BeSn₄O₈B₂ in P4̄ by r²SCAN with independent particles and HSE06's gap, at 589 nm => birefringence at 589 nm, if that lies below the direct gap 0.442, refractive index at 589 nm, if that lies below the direct gap 2.46
Mo₂BC in Cmcm by r²SCAN => formation energy -0.28 eV/atom
LuAgS₂ in R3̄m by r²SCAN+rVV10 => density 7.08 g/cm³, cohesive energy 4.97 eV/atom
BiPtSc in F4̄3m by r²SCAN+rVV10 => density 11.06 g/cm³, energy above competing phases -156 meV/atom, cohesive energy 5.34 eV/atom, states at Fermi level 0.01 per eV per atom
Ag₂Mg in Cmcm by PBEsol => ratio of the highest to the lowest resistivity by direction 1.19, phonon-limited resistivity at 300 K along the best direction 3.58 μΩ cm, resistivity at 300 K of a square wire 8 nm wide 15.5 μΩ cm
Al₂Ga in I4/mmm by r²SCAN, for the best-conducting or the mean polarisation => energy of the lowest plasmon for the best-conducting or the mean polarisation 15.12 eV
Sn₄OSe₃ in Pmn2₁ by r²SCAN+rVV10 => volume 24.8 Å³/atom
NaGeNbO₅ in P2₁/c by r²SCAN+rVV10 => static dielectric constant 15.4
Li2Ti(BO3)2 in R-3 by HSE06 => magnetic moment 0.00 μB/atom
2H delafossite CuYO₂ by r²SCAN => density 5.00 g/cm³, energy above competing phases 17 meV/atom, cohesive energy 6.02 eV/atom
TlK₃Cl₄ in Pm3̄m by optB86b-vdW => density 3.09 g/cm³, energy above competing phases 2 meV/atom
GeBrCl in Pmn21 by optB88-vdW => density 3.70 g/cm³
Ag₂SrGeS₄ in I222 by r²SCAN+rVV10 => density-of-states mass of the electrons 0.28 mₑ, electron mass in the lightest direction 0.19 mₑ, electron mass in the heaviest direction 0.44 mₑ, electrons' distance to the next band at their edge 1.56 eV, density-of-states mass of the holes 0.48 mₑ, hole mass in the lightest direction 0.33 mₑ
BaAl3Si in I4mm by r²SCAN => phonon-limited resistivity at 300 K along the best direction 20.36 μΩ cm, ratio of the highest to the lowest resistivity by direction 3.46, phonon-limited resistivity at 77 K by Ziman's formula in r2SCAN 3.70 μΩ cm, rise of the phonon-limited resistivity with temperature at 300 K in r2SCAN 0.376 % per K, Drude lifetime of the electrons at 300 K in r2SCAN 9.9 fs, plasma energy in r2SCAN 4.30 eV
ZrK₄Te₃Se in Pnma by HSE06 => calculated least direct gap 3.13 eV
AlLi₃F₆ in R3 by BEEF-vdW, at 0 K, by one route => spontaneous polarisation 33.4 μC/cm²
GaCsSeBr₂ in P1̄ by r²SCAN => volume 37.9 Å³/atom
ScTe4 in P4/mcc by anisotropic Eliashberg theory in PBEsol => superconducting temperature by anisotropic Eliashberg theory 0.3 K
Ti₂SiAs₃ in P4̄m2 by r²SCAN => volume 16.1 Å³/atom
Ga₂InSe₃ in C2/c by r²SCAN+rVV10 => formation energy -0.66 eV/atom
TiHf₂CaN₄ in R3̄m, wavelength: 633, thickness: 10 by r²SCAN, for the best-conducting or the mean polarisation => energy of the lowest plasmon for the best-conducting or the mean polarisation 14.46 eV
K2NbO3(OH) in P1 by r²SCAN => volume 13.9 Å³/atom
calcite-type InBO3 in R-3c by r²SCAN, averaged at 300 K => mean hole mass 1.82 mₑ
RbCsS in Pnma, gap: HSE06, wavelength: 589, thickness: 500 by r²SCAN+rVV10 with independent particles and HSE06's gap => electronic permittivity by independent particles 3.66
B₂O₃ in I4̄3d by r²SCAN => volume 7.4 Å³/atom [observed: B2O3 (P3121): volume = 9.05 Å³/atom (diffraction)]
Th2OsC2 in I4/mmm by vdW-DF3-opt2 => magnetic moment 0.00 μB/atom
PrZn2 in Imma by r²SCAN (remark: 4f moments left out) => magnetic moment 0.00 μB/atom
KC₄N₃ in R3̄c by r²SCAN (remark: without LO-TO splitting) => highest zone-center phonon 2282 cm-1
BiLiF₄ in I4₁/a by r²SCAN => magnetic moment 0.00 μB/atom
CuBaAs in P6₃/mmc by HSE06 => volume 25.4 Å³/atom
ordered Mg₀.₅Zn₀.₅SiO₃ in Pbca by HSE06 => calculated band gap 5.96 eV
ReBa₃N₄I in I4/mcm by r²SCAN => magnetic moment 0.00 μB/atom